Compound  Symmetry  Theory  Volume [Å³ per atom]  experimental value
Pb2TiVO6  Pmm2  r²SCAN+U  13.5  -
Cd3ZnS4  I-42m  r2SCAN meta-GGA  23.8  -
NbCuSi  Pnma  r2SCAN meta-GGA  13.9  -
PbDyBi3Si3O13  P63  r2SCAN meta-GGA  13.8  -
La3NiRh2P3  P63/mmc  r2SCAN meta-GGA  20.2  -
TiFeRuSi  F-43m  r2SCAN meta-GGA  12.3  -
Ti3N2Se  P63/mmc  r2SCAN meta-GGA  11.8  -
Sn17Te7S24Cl20  P1  r²SCAN+rVV10  28.1  -
Mg12SeS22  P3  HSE06 hybrid DFT  19.3  -
2H-tantalum disulfide  -  r²SCAN+rVV10  19.5  volume = 19.18 Å³/atom (diffraction)
trigonal magnesium antimonide  -  r2SCAN meta-GGA  26.2  volume = 26.18 Å³/atom (diffraction)
MgTaVPt3Ge3  Cm  r2SCAN meta-GGA  17.7  -
Sr2CaPbSe4  P4/mmm  r²SCAN+rVV10  29.0  -
RuIr2O6  P42/mnm  r2SCAN meta-GGA  10.6  -
W2Tc5Ge2  I4/mmm  DFT (PBEsol)  14.3  -
Ag2CdO4  I41/amd  r2SCAN meta-GGA  14.4  -